rVV10 predicts that Ti2S2SeTe (P3m1) (remark: without LO-TO splitting) has a highest-frequency Γ mode without LO–TO splitting of 347 cm⁻¹.
LDA+U gives cubic CeO2 (remark: without LO-TO splitting) a highest-frequency Γ mode without LO–TO splitting of 460 cm⁻¹. In the lab, it shows a highest zone-centre phonon of 464 cm⁻¹ (cubic fluorite, ceramic, 300 K, Raman scattering).
DFT (r2SCAN) predicts that Sc3Ru2Tl (P4/mmm) (on the lattice of Sc3Ru2Al) has a calculated Eg of 0.00 eV.
DFT-PBEsol predicts that Ga5FeHf (#123) (-2.4% uniaxial deformation along [100]) has a calculated Eg of 0.00 eV.
DFT (r2SCAN) gives Cd5S3SeTe (#44) (remark: doubtful) a mean electronic dielectric constant ε∞ of 6.236 and a zero-frequency electronic refractive index (directional average) of 2.497.
HISS predicts that TaP (Pnma) has a calculated Eg of 0.00 eV. Measurements on TaP (I41md) find a band gap of 0 eV (metallic, no gap).
hybrid DFT (HSE06) predicts that In2ZnGeO6 (#148) has a calculated minimum vertical band gap of 3.127 eV.
DFT (LDA) gives α-O (#12) (under 6 GPa) a largest single-site spin moment (m_max) of 0.582 μB.
PET-MAD-S 1.6 (machine-learned potential) predicts that NiAs-type TiS (-2.4% uniaxial deformation along [1-100]) has a strain-induced change in total energy of 4.265 meV atom⁻¹ and a uniaxial stress σ (positive in tension) of -3.770 GPa.
DFT-PBEsol predicts that Ga2AuAlBa (#44) has a mean atomic volume of 22.0 A^3/atom.
DFT (r2SCAN) gives AlGaSrS4 (#125) (in the unit cell of SrGaAlSe4) a calculated Eg of 2.90 eV.
hybrid DFT (HSE06) predicts that BiO2 (#15) (-2.4% uniaxial deformation along [100]) has a mean atomic volume of 14.3 A^3/atom. In experiments on unstrained BiO2 (C2/c), the volume is 13.98 Å³/atom (diffraction).
EAM (force field) gives β1-AlCu3 (#225) (+2% equibiaxial strain in (111)) a min. optical phonon freq. at Γ (imag. as negative) of 143.6 cm⁻¹.
GFN1-xTB (tight binding) gives RhIr7 (Fm-3m) (remark: without LO-TO splitting) a highest-frequency Γ mode without LO–TO splitting of 164 cm⁻¹.
r2SCAN+rVV10 gives Bi2Br4ICl (#8) a mean atomic volume of 36.1 A^3/atom.
DFT-PBEsol gives ScSbSe (#129) (+4.5% uniaxial deformation along [001]) a density of states within about 0.2 eV of the Fermi energy of 0.407 states/eV per atom and a uniaxial stress σ (positive in tension) of 4.080 GPa.